Simulation summary

PBE gives AgNiSbBr in R3m (at 4.5 GPa) an average DOS within approximately ±0.2 eV of the Fermi level of 0.579 states/eV per atom and an avg. Fermi velocity vF of 3.791 10⁵ m/s.
r2SCAN predicts that CoAl2O4 in Fd-3m (-3.6% uniaxial strain along [110]) (remark: doubtful) has a directional harmonic mean hole mass ⟨1/mh*⟩⁻¹ of 4.279 m0.
PBEsol gives Ti3C2Ge MAX phase (+1.5% biaxial strain in the (0001) plane, other dimensions held) an average distance from each atom to its closest neighbor of 2.219 Å, a minimum first-shell distance around C of 2.090 Å and a distance from carbon to the furthest atom in its first coordination sphere of 2.198 Å.
GFN1-xTB (tight binding) gives Ti4HfCN4 in R3m (-2.25% biaxial strain in the (0001) plane) an energy difference ΔE with respect to the unstrained lattice of 13.02 meV per atom and a ⟨σ∥⟩ (tension positive) of -11.03 GPa.
EAM (force field) gives Ti2CoCu in P4/mmm (-1% biaxial strain in the (100) plane) a volume per atom of 14.4 A^3/atom.
rev-vdW-DF2 gives Mg2CdSnO4 in No. 25 a lattice parameter a of 5.662 Å, a cell length b of 5.693 Å, a lattice parameter c of 4.134 Å, a density of 4.282 g/cc and an average distance from each atom to its closest neighbor of 2.053 Å.
RPBE gives PtMn in P4/mmm (+4.5% shear strain between [100] and [001]) a magnetic moment of 0.00 μB per atom.
HSE06 gives GaAl2N3 in No. 156 (P3m1 order with 33% unlike pairs) a calculated min. direct gap of 4.656 eV. In experiments on GaAl2N3 (alloy, P63mc), the band gap is 4.87 eV (film, optical transmittance and reflectance).
MS2 predicts that PtSi in No. 129 has an electronic density of states at the Fermi level N(EF) of 0.117 states/eV per atom.
PBEsol predicts that cubic AlP has a calculated min. direct gap of 3.122 eV. Measurements on it find a smallest direct gap of 3.63 eV (zincblende, 4 K, optical).
rev-vdW-DF2 predicts that MnCl2 in No. 12 (+4.5% shear strain between [010] and [100]) has a calculated Eg of 1.65 eV.
PBEsol gives LiCaGa in No. 187 a bulk modulus B0 of 28 GPa.